Computed values

formula  symmetry  system  functional  result  lab value
Mg5HgSe5Te  P3m1  -  GGA-PBEsol  volumetric mass density 4.211 g/cc; mean NN distance 2.598 Å; a-axis lattice constant 4.300 Å; lattice parameter c 20.80 Å; mean Mg-site bond distance (CN = 4) 2.619 Å  -
NaBH4  Cmcm  -  GGA-PBEsol  volumetric mass density 1.091 g/cc; mean NN distance 1.398 Å; a-axis lattice constant 6.180 Å; b lattice parameter 5.798 Å; lattice parameter c 6.429 Å; average distance from the H site to its first coordination shell 1.228 Å  NaBH4 (Fm-3m): density 1.07 g/cm³
molybdenum phosphide (MoP)  I4_1md  -  GGA-PBEsol  volumetric mass density 7.429 g/cc; mean NN distance 2.437 Å; a-axis lattice constant 3.194 Å; lattice parameter c 11.12 Å; mean Mo-site bond distance (CN = 6) 2.443 Å  MoP (hexagonal, P-6m2): density 7.34 g/cm³ (298 K)
In2NP  P3m1  -  GGA-PBEsol  volumetric mass density 5.713 g/cc; mean NN distance 2.293 Å; a-axis lattice constant 3.831 Å; lattice parameter c 18.84 Å; average distance from the In site to its first coordination shell 2.346 Å  -
InGa2N2As  P3m1  at 6 GPa  r²SCAN  volumetric mass density 6.600 g/cc; mean NN distance 2.046 Å; mean N-site bond distance (CN = 4) 1.945 Å  -
Cd2SeTe  R3m  -  r²SCAN  volumetric mass density 5.595 g/cc; mean NN distance 2.705 Å; a-axis lattice constant 4.490 Å; lattice parameter c 22.00 Å; smallest separation between any cadmium atom and another atom 2.655 Å  -
fluorite-type AuIn2  -  -  GGA-PBEsol  volumetric mass density 10.14 g/cc; mean NN distance 2.830 Å; a-axis lattice constant 6.537 Å; mean In-site bond distance (CN = 4) 2.830 Å  density 10.3 g/cm³, a = 6.51 Å (CaF2 type)
cobalt zirconium nickel germanide (Co6ZrNiGe5)  P-6m2  -  GGA-PBEsol  volumetric mass density 8.796 g/cc; mean NN distance 2.421 Å; a-axis lattice constant 4.923 Å; lattice parameter c 7.796 Å; mean Ni-site bond distance (CN = 6) 2.439 Å  -
cadmium cobalt sulfide (CdCoS2)  R3m  -  GGA-PBEsol  volumetric mass density 5.018 g/cc; mean NN distance 2.271 Å; a-axis lattice constant 3.750 Å; lattice parameter c 19.19 Å; mean S-site bond distance (CN = 4) 2.347 Å  -
Sn3SSe2  Cmcm  -  GGA-PBEsol  volumetric mass density 5.916 g/cc; mean NN distance 2.901 Å; a-axis lattice constant 5.889 Å; b lattice parameter 17.67 Å; lattice parameter c 5.892 Å  -
Zn3PAs  Pmm2  -  GGA-PBEsol  volumetric mass density 5.376 g/cc; mean NN distance 2.451 Å; a-axis lattice constant 3.946 Å; b lattice parameter 4.020 Å; lattice parameter c 5.881 Å; mean As-site bond distance (CN = 6) 2.517 Å  -
RbBrF6  R-3  -  GGA-PBEsol  volumetric mass density 3.558 g/cc; mean NN distance 2.023 Å; a-axis lattice constant 7.708 Å; lattice parameter c 7.602 Å; mean Rb-site bond distance (CN = 12) 3.036 Å  a = 7.576, c = 7.568 Å (K[AsF6] type, single crystal, 100 K, single-crystal XRD)
RbSbP2  Fd-3m  -  GGA-PBE  volumetric mass density 2.360 g/cc; mean NN distance 3.056 Å; a-axis lattice constant 11.49 Å; mean Rb-site bond distance (CN = 20) 4.847 Å  -
CaInAs  P63/mmc  -  GGA-PBEsol  volumetric mass density 5.159 g/cc; mean NN distance 3.046 Å; a-axis lattice constant 5.007 Å; lattice parameter c 6.813 Å; mean In-site bond distance (CN = 3) 2.891 Å  -
TiSiO4  I-4  -  GGA-PBE  volumetric mass density 1.850 g/cc; mean NN distance 1.662 Å; a-axis lattice constant 5.622 Å; lattice parameter c 7.951 Å; mean Ti-site bond distance (CN = 4) 1.810 Å  -
ordered Sn0.5Si0.5S2  P2/m  -  PBE+D3(BJ)  volumetric mass density 3.773 g/cc; mean NN distance 2.379 Å; a-axis lattice constant 5.788 Å; b lattice parameter 3.455 Å; lattice parameter c 6.053 Å; β (conventional cell) 90.47 degrees  -